{"compound": "Sc6O", "space_group": "P-31m", "system": "at 0.5 GPa", "method": "PBEsol", "remark": "without LO-TO splitting", "highest phonon wavenumber at q = 0 (without LO–TO splitting) [cm⁻¹]": 380}
{"compound": "Hf2IrSi2", "space_group": "Immm", "method": "r2SCAN", "remark": "without LO-TO splitting", "highest phonon wavenumber at q = 0 (without LO–TO splitting) [cm⁻¹]": 464}
{"compound": "ordered Mg0.5Hg0.5Si0.5Ge0.5P2", "space_group": "No. 82", "method": "PBEsol", "conduction-band effective mass [m_0]": 0.26}
{"compound": "potassium indium oxide (KInO2)", "space_group": "No. 194", "method": "PBEsol", "theoretical minimum vertical band gap [eV]": 2.342}
{"compound": "rock-salt CdS", "space_group": "Fm-3m", "system": "-0.5% uniaxial strain along [110]", "method": "N12", "cell volume per atom [Å^3/atom]": 19.7, "expt.": "unstrained CdS (F-43m): volume 24.81 Å³/atom (diffraction)"}
{"compound": "intermetallic LaCuZnGa2", "space_group": "No. 119", "method": "PBEsol", "elastic stiffness constant C33 [GPa]": 129.7, "elastic stiffness constant C44 [GPa]": 50.94, "ħω_p (directional average) [eV]": 5.426, "bare in-plane plasma frequency ω_p,ab [eV]": 5.173, "ω_p ∥ c [eV]": 5.901, "⟨ρλ⟩ (orientational average) [10⁻¹⁶ Ω m²]": 12.81}
{"compound": "intermetallic ZnLaYAl", "space_group": "No. 216", "method": "r2SCAN-L", "theoretical E_gap [eV]": 0.00}
{"compound": "lutetium bismuth telluride (Lu2BiTe)", "space_group": "No. 12", "method": "PBEsol", "average DOS within approximately ±0.4 eV of the Fermi level [states/eV per atom]": 0.408, "highest Gamma-point phonon wavenumber of the calculated cell [cm⁻¹]": 142.3}
{"compound": "intermetallic TiMnCoSn", "space_group": "No. 216", "method": "r2SCAN-L", "heat of formation [eV atom⁻¹]": -0.22}
{"compound": "Pt3CuAl2", "space_group": "P3m1", "method": "HSE06", "elastic stiffness constant C33 [GPa]": 299.0, "elastic stiffness constant C44 [GPa]": 34.46, "Poisson's ratio from the Hill-averaged bulk and shear moduli": 0.369, "polycrystalline longitudinal sound velocity [km/s]": 4.197, "speed of sound (shear waves, polycrystal) [km/s]": 1.911, "θ_D^el [K]": 261.8}
{"compound": "InGaAlN3", "space_group": "P3m1", "method": "LDA", "theoretical minimum vertical band gap [eV]": 0.847}
{"compound": "lithium thallium oxide (Li5TlO4)", "space_group": "No. 10", "method": "LDA", "remark": "doubtful: it includes the strain energy of another functional's geometry", "heat of formation [eV atom⁻¹]": -1.79}